{"compound": "NaCl-type lutetium mononitride", "expt.": "volume 13.53 Å³/atom (diffraction)", "method": "r²SCAN+rVV10", "average volume per atom [A^3/atom]": 13}
{"compound": "FeGa₄N₅", "space_group": "C2, No. 5", "method": "r²SCAN+rVV10", "average volume per atom [A^3/atom]": 11}
{"compound": "Pb2ZnWO6", "space_group": "R-3", "method": "r2SCAN meta-GGA", "average volume per atom [A^3/atom]": 13}
{"compound": "rock-salt strontium sulphide", "space_group": "Fm3̄m, No. 225", "expt.": "volume 27.14 Å³/atom (diffraction)", "method": "HSE06 hybrid DFT", "average volume per atom [A^3/atom]": 27}
{"compound": "Li₂(OH)₂·H₂O", "space_group": "Ama2, No. 40", "method": "r²SCAN+rVV10", "average volume per atom [A^3/atom]": 7}
{"compound": "NaBaSb", "space_group": "Pnma", "method": "r²SCAN+rVV10", "average volume per atom [A^3/atom]": 34}
{"compound": "MoO₂Cl₂ (molybdenum(VI) dichloride dioxide)", "space_group": "Fmm2, No. 42", "method": "DFT (PBE)", "average volume per atom [A^3/atom]": 24}
{"compound": "BiCuO2", "space_group": "P21/m", "method": "DFT (PBE)", "average volume per atom [A^3/atom]": 17}
{"compound": "LuYN₂", "space_group": "R3̄m, No. 166", "method": "HSEsol", "average volume per atom [A^3/atom]": 14}
{"compound": "CaIrAs", "space_group": "Pmc21", "method": "r2SCAN meta-GGA", "average volume per atom [A^3/atom]": 21}
{"compound": "Hf3N4", "space_group": "Pnma", "expt.": "Hf3N4 (I-43d): volume 10.75 Å³/atom (diffraction)", "method": "r2SCAN meta-GGA", "average volume per atom [A^3/atom]": 12}
{"compound": "β-cobalt(II) pyrophosphate", "expt.": "volume 11.36 Å³/atom (298 K, diffraction)", "method": "r²SCAN+U", "average volume per atom [A^3/atom]": 11}